Compound, Symmetry, Functional, Result, measured
ordered TlHg₀.₅Zn₀.₅F₃, "R3̄, #148", an optimally tuned hybrid with spin-orbit coupling, calculated VBM–CBM gap 6.61 eV, -
K₂Ho₄O₇, "R32, #155", r2SCAN, density ρ 4.61 g/cc, -
KNaCrN₂, "P1̄, #2", r2SCAN, cell volume per atom 15.0 Å^3/atom, -
NaMoF₄, "C2/c, #15", r2SCAN, net magnetization 0.00 μ_B/atom, -
SrRh2Si2, I4/mmm, r2SCAN, shear modulus of elasticity 71 GPa; E 170 GPa, -
Li₂Mg(CO₃)₂, "P1̄, #2", HSE06, calculated VBM–CBM gap 7.27 eV, -
KFe₃OF₈, "P4/mmm, #123", r2SCAN+U, net magnetization 0.00 μ_B/atom, -
Tl₂CaF₄, "Pbam, #55", r2SCAN, density ρ 6.51 g/cc; decomposition energy ΔEd (compound minus competing phases) 51 meV atom⁻¹; E_coh per atom 4.24 eV atom⁻¹, -
Be2H(NH2)Br2, C2, r2SCAN+rVV10, net magnetization 0.00 μ_B/atom, -
trimanganese silicide (Mn₃Si), "Pm3̄n, #223", PBE, cell volume per atom 11.1 Å^3/atom, Mn3Si (Fm-3m): volume 11.67 Å³/atom (diffraction)
NaMn₂FeO₆, "Pmc2₁, #26", r2SCAN, maximum on-site magnetic moment 3.85 μ_B; spontaneous magnetization 0.00 T; magnetic energy difference ΔE = E_other − EFM (lowest-energy other order) -72 meV per magnetic atom, -
NaNiInF6, P-31c, r2SCAN+U, calculated smallest direct gap 4.76 eV, -